Computed values

Q: What does DFT-PBEsol give for V4LiCuC2 in P-6m2, hexagonal?
A: The average volume per atom is 11.9 Å3/atom.

Q: What does PET-MAD-S 1.6 (machine-learned potential) give for ScTiZr6Cu4 in I4mm, tetragonal?
A: The average volume per atom is 18.7 Å3/atom.

Q: What does PET-OMAD-S (machine-learned potential) give for TiAl3N4 in Pm-3m?
A: The average volume per atom is 8.6 Å3/atom.

Task: estimate the hybrid DFT (HSE06) result for Li4CuPBrCl in Imm2, orthorhombic.
Answer: average volume per atom 21.3 Å3/atom

Q: What does PET-OMAD-S (machine-learned potential) give for MoSiC2 in R3m, rhombohedral?
A: The average volume per atom is 11.4 Å3/atom.

Measurements on unstrained PdTe (P63/mmc) find a volume of 21.17 Å³/atom (diffraction).
Q: What does DFT (LDA) give for kotulskite (PdTe) in P63/mmc (+1.2% uniaxial strain along [1-100])?
A: The average volume per atom is 20.5 Å3/atom.

Task: estimate the r2SCAN+SOC result for NbTaWMo in Cmm2, orthorhombic.
Answer: average volume per atom 16.7 Å3/atom

Q: What does rSCAN give for MgNi2Al in Fm-3m?
A: The average volume per atom is 12.5 Å3/atom.

Q: What does PET-MAD-S 1.6 (machine-learned potential) give for Rh4PtAl5 in P4/mmm, tetragonal?
A: The average volume per atom is 13.5 Å3/atom.

Task: estimate the DFT-PBEsol result for W3TiCN3 in P4mm.
Answer: average volume per atom 10.0 Å3/atom

Q: What does DFT (r2SCAN) give for Cu2SnTe3 in Imm2, orthorhombic?
A: The average volume per atom is 28.7 Å3/atom.

As measured, WIr (Pmma) has a volume of 14.78 Å³/atom (diffraction).
Q: What does SCAN give for B19 WIr?
A: The average volume per atom is 14.5 Å3/atom.